First-principles data

| Formula | Symmetry | Case | Method | Remark | Result | measured |
|---|---|---|---|---|---|---|
| Hf1 Se6 Ti2 | C2/m | -0.8% biaxial strain in the (001) plane | DFT-r2SCAN | - | energy difference ΔE with respect to the unstrained lattice 0.839 meV per atom; half-trace of the in-plane stress tensor (compression negative) -0.603 GPa | - |
| O7 Ti2 Tl2 | C2/m | on the lattice of In2Ti2O7 | DFT-HSE06 | - | mean NN distance 1.868 Å; average distance from the Tl site to its 6 nearest neighbors 2.209 Å | - |
| Ag2 Al3 Co1 | P3m1 | - | PBEsol+DMFT | - | largest long-lived d-shell local moment in the paramagnetic state 0.549 Bohr magnetons; highest instantaneous on-site magnetic moment of the d electrons 1.490 Bohr magnetons; quasi-particle mass in units of the bare band mass 1.694 | - |
| Ca4 O5 S3 Sn2 | Pm | +1% biaxial strain in the (001) plane, other dimensions held | WC | - | conduction-band effective mass 0.31 mₑ | - |
| Co4 Fe3 Ni5 | Pmm2 | +1.5% biaxial strain in the (001) plane | DFT-PBEsol | - | lattice parameter a 3.537 Å; cell length b 3.537 Å; cell parameter along the c axis 10.25 Å; volumetric mass density 9.024 g/cm³; mean NN distance 2.447 Å; shortest Fe–neighbor distance in the first coordination shell 2.436 Å | - |
| Ge1 Sn2 | Fm-3m | - | rSCAN | - | average volume per atom 27.6 Å³ per atom | - |
| Ba1 Sb1 | C2/m | - | vdW-DF-cx | - | DOS near EF (about ±0.2 eV) 0.229 states/eV per atom; average Fermi velocity 3.158 10⁵ m/s; energy difference ΔE with respect to the P-62m phase 18.16 meV per atom | - |
| carbon diselenide | Pa-3 | at 1 GPa | HSEsol | - | conduction-band effective mass 1.39 mₑ | - |
| NiSc | Pm-3m | - | DFT-HSE06 | - | average volume per atom 15.7 Å³ per atom | volume = 15.94 Å³/atom (diffraction) |
| Co1 Ir1 Si2 V2 | P-4m2 | +2% uniaxial strain along [110] | DFT-HSE06 | - | average transverse strain -0.626 % | - |
| Ba1 Co1 O8 S1 Se1 | Cm | spins parallel | DFT-PBEsol | - | lattice parameter a 8.271 Å; cell length b 5.384 Å; cell parameter along the c axis 7.685 Å; volumetric mass density 4.241 g/cm³; mean NN distance 1.703 Å | - |
| Mg5 S1 Te5 Zn1 | P3m1 | - | PET-OMat-S+D3(BJ) (machine-learned potential) | - | bulk modulus B 41 GPa | - |
| Si5 Sn7 | Pm | - | GFN1-xTB (tight binding) | - | wavenumber of the lowest-lying optical phonon at the Brillouin zone centre (negative if imaginary) -29.43 1/cm | - |
| Co2 Ge1 P1 Sr1 | Cm | - | DFT (LDA) | - | computed bandgap energy 0.00 eV | - |
| Hf1 Ir1 Li1 Sn1 | F-43m | - | RPA@r2SCAN | doubtful: it includes the strain energy of another functional's geometry | heat of formation -0.81 eV atom⁻¹ | - |
| GaAsS4 | I-4 | - | DFT-HSE06 | - | computed lowest direct bandgap 3.340 eV; Hill-averaged shear modulus GH 14.47 GPa; aggregate Young's modulus Y (VRH) 35.17 GPa; elastic stiffness constant C11 38.26 GPa; elastic stiffness constant C12 0.19 GPa; elastic stiffness constant C13 20.34 GPa | - |
| C₆H₄Br₂O₂S | Pc | -2% biaxial strain in the (001) plane | r2SCAN+D3(BJ)-ATM | - | harmonic mean of the directional hole effective masses 4.282 mₑ; energy difference ΔE with respect to the unstrained lattice 0.676 meV per atom; half-trace of the in-plane stress tensor (compression negative) -0.417 GPa | - |
| Pd1 Pt3 Se8 | C2/m | - | rev-vdW-DF2 | - | average volume per atom 22.5 Å³ per atom | - |
| C₄H₅N₃O₂ | P1 | - | RS-DDH | - | computed bandgap energy 4.70 eV | - |
| Al1 Fe3 Ge2 | P6/mmm | - | DFT-PBEsol | - | net magnetization 0.69 Bohr magnetons per atom | - |
| lead metastannate | P4mm | - | GW (G₀W₀@PBE) | - | computed bandgap energy 2.44 eV | PbSnO3 (Fd-3m): band gap = 2.8 eV (powder, UV-vis diffuse reflectance) |
| In2PSb | P-4m2 | at 3 GPa | r2SCAN+SOC | - | DOS near EF (about ±0.2 eV) 0.357 states/eV per atom; average Fermi velocity 10.44 10⁵ m/s | - |
| Ag3 Co1 Cu4 | P2/m | - | DFT-r2SCAN | - | DOS near EF (about ±0.2 eV) 0.344 states/eV per atom; degree of spin polarisation around EF -14.50 %; largest local spin magnetic moment μ_spin 1.952 Bohr magnetons | - |
| CrCoPd6 | P4/mmm | - | r2SCAN+SOC | not the ground state | computed bandgap energy 0.00 eV | - |
| C7H9NO2S | P1 | - | rVV10 | doubtful: the cell isn't fully relaxed | heat of formation -0.29 eV atom⁻¹ | - |
| G-phase MnAl₁₂ | - | -1.5% biaxial strain in the (001) plane | MACE-MPA-0 (machine-learned potential) | - | average volume per atom 15.5 Å³ per atom | - |
| Ba2 Cd1 N2 | I4/mmm | -0.5% uniaxial strain along [110] | DFT-r2SCAN | - | average volume per atom 24.0 Å³ per atom | - |
| ordered Bi₂Te₂Se₀.₅S₀.₅ | P2/m | -0.75% uniaxial strain along [010] | rev-vdW-DF2 | - | energy difference ΔE with respect to the unstrained lattice 0.326 meV per atom; uniaxial stress (tension positive) -0.410 GPa | - |
| Co3 Ge3 Ni1 Si1 Ti2 | P1 | +2% uniaxial strain along [100] | DFT-r2SCAN | - | DOS near EF (about ±0.2 eV) 0.724 states/eV per atom; energy difference ΔE with respect to the unstrained lattice 3.555 meV per atom; uniaxial stress (tension positive) 3.975 GPa | - |
| Cd1 Li2 S2 Se2 Si1 | Pc | - | MS2 | doubtful: it includes the strain energy of another functional's geometry | heat of formation -0.95 eV atom⁻¹ | - |
| Sr2TaO4 | I4/mmm | - | DFT-PBEsol | - | heat of formation -2.92 eV atom⁻¹ | - |
| Cu1 Ir1 Mn1 Ti1 | P4₂/mmc | - | DFT-r2SCAN | doubtful | average volume per atom 13.7 Å³ per atom | - |